BeCd3S4 (space group I-42m, No. 121) by hybrid DFT (HSE06) => length of lattice vector a 5.635 Å, c-axis lattice parameter 11.14 Å, volumetric mass density 4.456 g/cc, nearest-neighbor distance averaged over all atoms 2.287 Å
In8AlGaAs10 (space group Cm, No. 8), -1% uniaxial strain along [010] by DFT (r2SCAN) => length of lattice vector a 7.396 Å, lattice parameter b 21.07 Å, c-axis lattice parameter 7.396 Å, volumetric mass density 5.402 g/cc, nearest-neighbor distance averaged over all atoms 2.564 Å, smallest first-neighbour distance of arsenic 2.452 Å
La2Y3PdPt (space group P-1, No. 2) by DFT (r2SCAN) => length of lattice vector a 6.650 Å, lattice parameter b 7.538 Å, c-axis lattice parameter 8.778 Å, volumetric mass density 7.032 g/cc, nearest-neighbor distance averaged over all atoms 2.923 Å, smallest first-neighbour distance of yttrium 2.847 Å
TiTe3 (space group P21/m) by r2SCAN+D3(BJ) => length of lattice vector a 5.889 Å, lattice parameter b 3.744 Å, c-axis lattice parameter 9.957 Å, volumetric mass density 6.605 g/cc, nearest-neighbor distance averaged over all atoms 2.809 Å, lattice parameter β (conventional cell) 99.45 °
Cu2C2N2SeS (space group Pm, No. 6) by DFT (PBEsol) => length of lattice vector a 5.929 Å, lattice parameter b 3.865 Å, c-axis lattice parameter 6.710 Å, volumetric mass density 3.380 g/cc, nearest-neighbor distance averaged over all atoms 1.488 Å, lattice parameter β (conventional cell) 112.0 °
Sc2SiS (space group R-3m) by DFT (r2SCAN) => length of lattice vector a 3.753 Å, c-axis lattice parameter 18.96 Å, volumetric mass density 3.231 g/cc, nearest-neighbor distance averaged over all atoms 2.680 Å
Pb5SnZnSe7 (space group R3m, No. 160), +2% uniaxial strain along [0001] by DFT (r2SCAN) => length of lattice vector a 4.238 Å, c-axis lattice parameter 75.94 Å, volumetric mass density 7.479 g/cc, nearest-neighbor distance averaged over all atoms 2.892 Å, smallest first-neighbour distance of zinc 2.629 Å, largest Zn–ligand distance in the first coordination shell 3.066 Å
CrPt7 (space group I4/mmm, No. 139), +3% uniaxial strain along [001] by DFT (r2SCAN) => length of lattice vector a 3.878 Å, c-axis lattice parameter 16.19 Å, volumetric mass density 19.34 g/cc, nearest-neighbor distance averaged over all atoms 2.743 Å, smallest first-neighbour distance of chromium 2.742 Å, largest Cr–ligand distance in the first coordination shell 2.756 Å
HfTaW6S12Se4 (space group Imm2, No. 44), at 2 GPa by r2SCAN+D3(BJ) => length of lattice vector a 3.232 Å, lattice parameter b 48.94 Å, c-axis lattice parameter 5.595 Å, volumetric mass density 8.117 g/cc, nearest-neighbor distance averaged over all atoms 2.450 Å, smallest first-neighbour distance of selenium 2.543 Å
FeCo3B4 (space group Pm), -2.25% uniaxial strain along [010] by DFT (PBEsol) => length of lattice vector a 3.924 Å, lattice parameter b 2.958 Å, c-axis lattice parameter 5.178 Å, volumetric mass density 7.621 g/cc, nearest-neighbor distance averaged over all atoms 1.944 Å, smallest first-neighbour distance of iron 2.093 Å
NpCuPO (space group P4/nmm, No. 129) by DFT (PBEsol) => length of lattice vector a 3.711 Å, c-axis lattice parameter 8.063 Å, volumetric mass density 10.40 g/cc, nearest-neighbor distance averaged over all atoms 2.304 Å; vs experiment: a = 3.773 Å (single crystal, 100 K, single-crystal X-ray diffraction)
SnSe2 (tin diselenide) (space group I4/mcm, No. 140) by r2SCAN+rVV10 => length of lattice vector a 6.380 Å, c-axis lattice parameter 7.504 Å, volumetric mass density 6.016 g/cc, nearest-neighbor distance averaged over all atoms 2.627 Å, smallest separation between any tin atom and another atom 3.122 Å; vs experiment: SnSe2 (trigonal, P-3m1): density = 6.01 g/cm³